First-principles data

WC run on LaScCN2O2 (#156) finished: computed VBM–CBM gap = 3.31 eV
HSE12s run on InGa2B2P5 (#160) finished: computed VBM–CBM gap = 0.72 eV
HSE06 run on ordered Ga0.4Al0.6Sb (#160) finished: computed VBM–CBM gap = 1.27 eV
HSE12 run on lutetium copper oxide (Lu3CuO6) (#2) finished: computed VBM–CBM gap = 2.58 eV
HSE06 run on rhombohedral BN, +3% uniaxial strain along [11-20] finished: computed VBM–CBM gap = 5.23 eV; vs expt.: unstrained BN (3-layer polytype, R3m): optical gap = 5.95 eV (8 K, micro-photoluminescence)
optB88-vdW run on MoRuCu intermetallic (#107) finished: computed VBM–CBM gap = 0.00 eV
vdW-DF2 run on Ga2Te2Se (#8) finished: computed VBM–CBM gap = 0.00 eV; vs expt.: Ga2Te2Se (defect zincblende, vacancies without long-range order, F-43m): band gap = 1.27 eV (optical transmission and reflectance)
r2SCANh run on ordered Ge0.25Sn0.75O2 (#47), on the lattice of HfSn3O8 finished: computed VBM–CBM gap = 1.69 eV
DD-PBE0 run on niobium vanadium oxide (NbVO5) (#40), +2.4% biaxial strain in the (001) plane finished: computed VBM–CBM gap = 4.56 eV
HSE06 run on sodium gadolinium selenide (NaGdSe2) (#166), -0.8% biaxial strain in the (0001) plane finished: computed VBM–CBM gap = 2.31 eV
GGA-PBEsol run on zircon-type LuVO4 (#141), at 6 GPa finished: computed VBM–CBM gap = 2.91 eV; vs expt.: LuVO4 (I41/amd): optical gap = 3.76 eV (at an unstated temperature, by optical absorption, on a single crystal)
HSE06 run on barium iron bismuth oxide (Ba3FeBi2O9) (#164), +6.75% shear strain between [11-20] and [1-100] finished: computed VBM–CBM gap = 0.00 eV